compound & space group & system & method & remark & result & measured \\
\hline
hexagonal BiMg & P-6m2, #187 & (0001)-plane biaxial strain: +2%, cell clamped out of plane & PBEsol & - & density of states within about 0.2 eV of the Fermi level 0.538 states/eV per atom; mean Fermi velocity 9.742 10⁵ m/s; energy relative to the unstrained cell 5.692 meV/atom; mean in-plane stress, positive in tension 1.636 GPa & - \\
WBiI & P-6m2 & at 2 GPa & revPBE & - & density of states within about 0.2 eV of the Fermi level 0.907 states/eV per atom & - \\
trigonal Se$_2$Te$_4$Zr$_3$ & P3m1, #156 & - & r2SCAN+rVV10 & - & density of states within about 0.2 eV of the Fermi level 0.220 states/eV per atom & - \\
Hf2Si3CGe4 & R3m & - & PBEsol & doubtful & density of states within about 0.2 eV of the Fermi level 0.452 states/eV per atom & - \\
AuPd3 & R-3m & - & SCAN & - & density of states within about 0.2 eV of the Fermi level 1.573 states/eV per atom; mean Fermi velocity 2.706 10⁵ m/s & - \\
AgCu2AuSn2 & I4mm & - & PBEsol & - & density of states within about 0.2 eV of the Fermi level 0.315 states/eV per atom & - \\
antifluorite Be$_2$Si & - & (001) in-plane biaxial strain of +0.5% & PW91 & - & density of states within about 0.2 eV of the Fermi level 0.134 states/eV per atom & - \\
orthorhombic ordered Ta$_{0.5}$Nb$_{0.5}$ & Cmmm, #65 & - & PBE & - & density of states within about 0.2 eV of the Fermi level 1.424 states/eV per atom; mean Fermi velocity 5.282 10⁵ m/s & - \\
tetragonal S$_2$W & P4$_2$/mnm, #136 & - & r²SCAN & - & density of states within about 0.2 eV of the Fermi level 0.497 states/eV per atom & - \\
cubic FeO$_6$Sr$_2$Ti & Fm-3m, #225 & using the Sr$_2$HfFeO$_6$ cell parameters & LAK & - & density of states within about 0.2 eV of the Fermi level 0.156 states/eV per atom; spin polarisation near the Fermi level 85.05 %; largest spin moment on one atom 3.638 μB & - \\
monoclinic AuGaTe$_2$ & C2/m, #12 & - & r2SCAN+D3(BJ) & - & density of states within about 0.2 eV of the Fermi level 0.466 states/eV per atom; mean Fermi velocity 8.439 10⁵ m/s & - \\
orthorhombic B$_3$CrTi & Cmcm, #63 & - & optB88-vdW & - & density of states within about 0.2 eV of the Fermi level 0.427 states/eV per atom; spin polarisation near the Fermi level 41.33 %; largest spin moment on one atom 1.112 μB & - \\
cubic OSb & Pm-3m, #221 & - & PBEsol & doubtful & density of states within about 0.2 eV of the Fermi level 0.247 states/eV per atom & - \\
B1 CHf & - & - & PBE & - & density of states within about 0.2 eV of the Fermi level 0.142 states/eV per atom; Drude plasma energy (mean over directions) 3.557 eV; resistivity times mean free path, ρλ (mean over directions) 27.11 10⁻¹⁶ Ω m² & - \\
hexagonal BInN$_2$ & P-6m2, #187 & - & WC & - & density of states within about 0.2 eV of the Fermi level 0.118 states/eV per atom & - \\
rock-salt NZr & Fm-3m, #225 & under an applied pressure of 6 GPa & PBEsol & - & density of states within about 0.2 eV of the Fermi level 0.319 states/eV per atom; mean Fermi velocity 10.53 10⁵ m/s; Drude plasma energy (mean over directions) 9.103 eV; resistivity times mean free path, ρλ (mean over directions) 6.458 10⁻¹⁶ Ω m² & NZr (Fm-3m): plasma energy 7.66 eV (film, 295 K, Drude-Lorentz fit to published optical spectra) \\